Mo$_{8}$VTaGe$_{3}$Si$_{3}$ [C2, #5] | r2SCAN | mean separation ⟨d⟩ between vanadium and its 6 closest neighbors 2.534 Å | mean separation ⟨d⟩ between tantalum and its 6 closest neighbors 2.579 Å
TaVO$_{4}$ [I$\bar{4}$m2, #119] | PBE | highest spin magnetic moment among all atomic sites 1.823 μ_B
CuNiAl [I4mm], (100) surface, 7.4 Å film | PBEsol (remark: doubtful) | DOS near E$_{F}$ (about ±0.2 eV) 0.615 states/eV per atom
ScBiAl2O6 [P42/mcm] | PBEsol | hole conductivity effective mass (directional harmonic mean) 0.898 m₀
hexagonal diamond silicon(10$\bar{1}$0) surface, d$_{slab}$ = 9.9 Å, hydrogen termination | PW91 | electron affinity χ 3.82 eV
MoW$_{2}$GeSi$_{5}$ [Cm, #8] | r2SCAN | atomic volume 13.7 Å3/atom
vacancy-ordered double perovskite Cs2SnBr6 [Fm-3m] | PET-OMat-S (machine-learned potential) | atomic volume 39.8 Å3/atom
BaNCSCl(010) surface [P2$_{1}$/m, #11], 4.6 Å slab | PBE | electron affinity χ 2.21 eV
TiAl3-type Pd3In [I4/mmm], (100) surface, 8.2 Å film | PET-OMat-S (machine-learned potential) | surface energy γ 1.27 J/m^2
TaLaBa$_{2}$O$_{6}$ [R$\bar{3}$, #148], Vac$_{Ba}^{0}$, 40-atom simulation cell | PBEsol | average outward displacement of the defect's nearest neighbors 0.373 Å | largest atomic shift in the host crystal 0.375 Å
NiAl$_{3}$ (nickel trialuminide) [R$\bar{3}$m, #166] | MACE-MPA-0 (machine-learned potential) | atomic volume 14.5 Å3/atom
CdI2-type tin diselenide, two-dimensional crystal, number of layers: 2 | LDA | cleavage energy E$_{cl}$ 0.21 J/m^2
ordered Mg$_{0.5}$Zn$_{0.5}$O [P3m1, #156] | BLYP | computed direct gap E$_{g}$,dir 1.905 eV; vs observed: Mg0.5Zn0.5O (alloy, P63mc): band gap = 4.5 eV (film)
SiO2 [P21], (100) surface, 8.7 Å film | HSE06@PBE | electron affinity χ 2.59 eV; vs observed: SiO2 (amorphous): electron affinity = 0.9 eV (300 K, approximate)
ZnFe$_{2}$LiAs$_{2}$ [Pmma, #51] | PBEsol | cell length a 5.433 Å | lattice constant b 5.432 Å | c-axis length 5.670 Å | volumetric mass density 6.626 g/cm³ | avg. NN distance r$_{NN}$ 2.400 Å | minimum interatomic distance 2.329 Å
ordered InSe$_{0.5}$S$_{0.5}$ [P$\bar{6}$m2, #187], Hg$_{In}$ (next to 1 In and 3 Se), x_Hg = 6.25% | HSE06+D3(BJ) (remark: doubtful) | total spin moment m$_{s}$ of the cell 0.500 μ_B | highest spin magnetic moment among all atomic sites 0.046 μ_B
ZnNiCaP$_{2}$ [I$\bar{4}$m2, #119], Pt$_{Ni}$, 1/5 substitution | PBEsol | substitution energy E$_{sub}$ -0.08 eV
GaS (gallium(II) sulfide) [P$\bar{6}$m2, #187], two-dimensional crystal, number of layers: 2 | LDA | computed direct gap E$_{g}$,dir 2.172 eV; vs observed: bulk GaS (P63/mmc): smallest direct gap = 2.8 eV (298 K, approximate one-photon absorption edge)
CoTi [R$\bar{3}$m, #166] | PBE | ρλ along the c-axis 11.08 10⁻¹⁶ Ω m²
cubic TiS2 [Fd-3m], (001) surface, 4.8 Å film | PBE | avg. NN distance r$_{NN}$ 2.301 Å | vertical distance between the film's topmost and bottommost nuclei 2.725 Å | minimum interatomic distance 2.301 Å
SnSi$_{3}$C$_{2}$Ge$_{2}$(11$\bar{2}$0) surface [P3m1, #156], 9.1 Å slab | r2SCAN | electron affinity χ 4.49 eV
RhRu$_{3}$ [Cmcm, #63] | PBE | cell length a 5.442 Å | lattice constant b 9.439 Å | c-axis length 4.302 Å | volumetric mass density 12.21 g/cm³ | avg. NN distance r$_{NN}$ 2.661 Å | minimum interatomic distance 2.656 Å
Pb$_{2}$ZrTiO$_{6}$ (PZT 50/50) [Amm2, #38], (010) surface plane, 4.0 Å slab | PBEsol | avg. NN distance r$_{NN}$ 1.983 Å | vertical distance between the film's topmost and bottommost nuclei 3.633 Å | minimum interatomic distance 1.779 Å
YAlO$_{3}$ (yttrium orthoaluminate) [R$\bar{3}$c, #167], (11$\bar{2}$0) surface plane, 10.5 Å slab | PBEsol | surface energy γ 1.43 J/m^2